{"formula": "rocksalt YS", "sg": "Fm-3m", "xc": "revTPSS", "K0 [GPa]": 98, "experiment": "bulk modulus = 93 GPa (powder, high-pressure energy-dispersive XRD)"}
{"formula": "B3 AlSb", "xc": "B3LYP", "K0 [GPa]": 50, "experiment": "bulk modulus = 58.2 GPa (zincblende)"}
{"formula": "skutterudite Ru4LaSb12", "xc": "HSEsol", "K0 [GPa]": 119, "experiment": "bulk modulus = 98 GPa"}
{"formula": "rocksalt KCl", "xc": "r2SCAN+rVV10", "K0 [GPa]": 21, "experiment": "bulk modulus = 17.3 GPa (298 K, isothermal bulk modulus)"}
{"formula": "Ti2AlN", "sg": "P63/mmc", "xc": "BEEF-vdW", "K0 [GPa]": 157, "experiment": "bulk modulus = 169 GPa (powder, synchrotron X-ray diffraction in a diamond anvil cell to about 50 GPa)"}
{"formula": "pyrochlore Ti2Y2O7", "xc": "r2SCAN0", "K0 [GPa]": 218, "experiment": "bulk modulus = 170.7 GPa (single crystal, resonant ultrasound spectroscopy)"}
{"formula": "MnCuO2", "sg": "C2/m", "xc": "HSE06, Reuss's bound, as under hydrostatic pressure", "K0 [GPa]": 102, "experiment": "bulk modulus = 116 GPa (monoclinic distorted delafossite, powder, synchrotron XRD in diamond anvil cell)"}
{"formula": "half-Heusler CoHfSb", "xc": "optB86b-vdW", "K0 [GPa]": 150}
{"formula": "CrNaSi2O6 pyroxene", "xc": "B3LYP", "K0 [GPa]": 130, "experiment": "bulk modulus = 134 GPa (with a fitted pressure derivative of 2.0, by high-pressure x-ray diffraction, on a single crystal)"}
{"formula": "B2 AgLa", "xc": "MS2", "K0 [GPa]": 55, "experiment": "bulk modulus = 48.9 GPa (270 K, from measured elastic constants)"}
{"formula": "NaI", "sg": "Fm-3m", "xc": "DFT (PBE)", "K0 [GPa]": 15, "experiment": "bulk modulus = 15.1 GPa (piston volume)"}
{"formula": "δ-MoN", "sg": "P63mc", "xc": "r2SCAN+D4", "K0 [GPa]": 366, "experiment": "bulk modulus = 345 GPa (powder, synchrotron X-ray diffraction in a diamond anvil cell)"}
{"formula": "alunite (KAl3S2O14H6)", "xc": "HSE06, Reuss's bound, as under hydrostatic pressure", "K0 [GPa]": 47}
{"formula": "c-BP", "xc": "PBE0", "K0 [GPa]": 175, "experiment": "bulk modulus = 165 GPa (cubic)"}
{"formula": "NaBrO3", "sg": "P2_13", "xc": "r2SCAN0", "K0 [GPa]": 34, "experiment": "bulk modulus = 29.96 GPa (cubic, single crystal, 298 K, Hill average of single-crystal constants, adiabatic, ultrasonic pulse)"}
{"formula": "hcp Sc", "sg": "P63/mmc", "xc": "rev-vdW-DF2", "K0 [GPa]": 57, "experiment": "bulk modulus = 56.7 GPa (α, hcp, 300 K)"}
{"formula": "tausonite (TiSrO3)", "xc": "B3LYP", "K0 [GPa]": 183, "experiment": "bulk modulus = 176 GPa (298 K, isothermal)"}
{"formula": "filled skutterudite Os4CeP12", "xc": "PET-OMat, Reuss's bound at 300 K, on a structure that the potential relaxed and DFT didn't", "K0 [GPa]": 165, "experiment": "bulk modulus = 150 GPa (filled skutterudite, LaFe4P12 type, x-ray diffraction)"}
{"formula": "beta-K2SO4-type Tl2SeO4", "xc": "r2SCAN+rVV10", "K0 [GPa]": 33}
{"formula": "A15 Cr3Si", "xc": "r2SCAN meta-GGA", "K0 [GPa]": 147}
{"formula": "α-Sn", "sg": "Fd-3m", "xc": "r2SCANh", "K0 [GPa]": 45, "experiment": "bulk modulus = 42.6 GPa (α (diamond cubic))"}
{"formula": "HfGeO4", "sg": "I41/a", "xc": "LAK", "K0 [GPa]": 235, "experiment": "bulk modulus = 242 GPa (high-pressure angle-dispersive powder X-ray diffraction)"}
{"formula": "B4C", "sg": "Cm", "case": "based on the r2SCAN crystal structure", "xc": "RPA", "K0 [GPa]": 245, "experiment": "B4C (R-3m): bulk modulus = 234.9 GPa (ceramic, 298 K, ultrasonic)"}
{"formula": "GdFeO3", "sg": "Pnma", "xc": "r2SCAN meta-GGA", "K0 [GPa]": 190, "experiment": "bulk modulus = 182.9 GPa (orthorhombic perovskite, single crystal, high-pressure single-crystal X-ray diffraction)"}
{"formula": "ilmenite TiFeO3", "xc": "AM05, under hydrostatic pressure", "K0 [GPa]": 197, "experiment": "bulk modulus = 170 GPa (ilmenite, 298 K)"}
{"formula": "α-Ti3SiC2", "xc": "DFT (PBE)", "K0 [GPa]": 184, "experiment": "bulk modulus = 206 GPa (diamond-anvil cell XRD)"}
{"formula": "spinel V2FeO4", "xc": "BLYP", "K0 [GPa]": 170}
{"formula": "wurtzite GaN", "sg": "P6_3mc", "xc": "revPBE", "K0 [GPa]": 164, "experiment": "bulk modulus = 188 GPa (hexagonal)"}
{"formula": "rocksalt BaSe", "xc": "r2SCANh", "K0 [GPa]": 39, "experiment": "bulk modulus = 43.4 GPa"}
{"formula": "body-centered cubic V", "xc": "PBEsol, Reuss's bound at 300 K, on the crystal relaxed again in that", "K0 [GPa]": 191, "experiment": "bulk modulus = 158 GPa"}
{"formula": "SrIn2As2", "sg": "P63/mmc", "xc": "PBEsol, Reuss's bound at 300 K, on the crystal relaxed again in that", "K0 [GPa]": 47}
{"formula": "AlFe", "sg": "Pm-3m", "xc": "BEEF-vdW", "K0 [GPa]": 133, "experiment": "bulk modulus = 138 GPa (298 K, isothermal)"}